compound	symmetry	system	functional	remark	largest local magnetic moment (spin contribution) [μB]	observed
Ca2SeTe	P4/mmm	As substituting for Se, 25% As	BLYP	doubtful: differences from other cells or methods may come from unequal k-meshes, smearings or other settings	0.395	-
Mo3TaSe6Te2	P3m1	Cl_{Se} (site 1 of 6), 1 in every 18 substituted	r2SCAN+rVV10	-	0.378	-
NiRb2Br5	I4mm	(100) surface, 11.1 Å slab	DFT-HSE06	-	1.197	-
NdSeF	P4/nmm	(100) surface, 8.0 Å slab	DFT-PBEsol	-	3.010	-
MnGeO3	C2/c	-	DFT-r2SCAN	not the ground state	4.376	ordered moment 4.29 μB (for Mn, 4 K, neutron powder diffraction)
Mo2VCsO8	P-3	-	PBEsol+U	-	1.484	-
Co2BaF6	P-31m	(11-20) surface, 10.6 Å slab	DFT-HSE06	-	2.727	-
CuSrLiF6	P312	-	LDA+U	-	1.171	-
Co2CuAs2O8	P-1	(001) surface, 12.4 Å slab	r2SCAN+rVV10	-	2.637	-
PdMnO4	P-1	W_{Mn}, 1 in every 6 substituted	SOGGA	-	2.489	-
ε-HFeO2	Pmn21	(100) surface, 8.3 Å film	r2SCAN+rVV10	-	4.173	-
PuBr3	Cmcm	ultrathin sheet, 1L	LDA+U	-	4.781	-
Ca2LaRuO6	Pc	-	AM05	not the ground state	1.934	-
VAlF5	Immm	-	DFT-HSE06	-	2.426	-
FeSr2O3F	I4mm	-	DFT-r2SCAN	-	3.779	-
NiCuSrF6	C2	(100) surface, 8.1 Å slab	DFT-PBEsol	-	1.686	-
Fe2Co3Ge	P-3m1	neutral Ge vacancy, 36-atom cell	DFT-PBEsol	-	2.794	-
hexagonal U3O8	-	-	LDA+U	-	0.604	-
RuBa2LiO6	Fm-3m	(110) surface, 8.5 Å slab	HISS	-	0.791	-
CrRbC2O6	R-3	-	DFT-r2SCAN	-	2.591	-
zincblende GaN	-	Pt_{Ga}, 1 in every 27 substituted	DFT-r2SCAN	doubtful	1.133	-
VZnO3	Cmcm	-	AM05+U	-	1.061	-
GdTaO4	P2/c	-	DFT-HSE06	-	6.936	-
PuSbTe	P4/nmm	(100) surface, 4.3 Å film	DFT-r2SCAN	-	4.891	-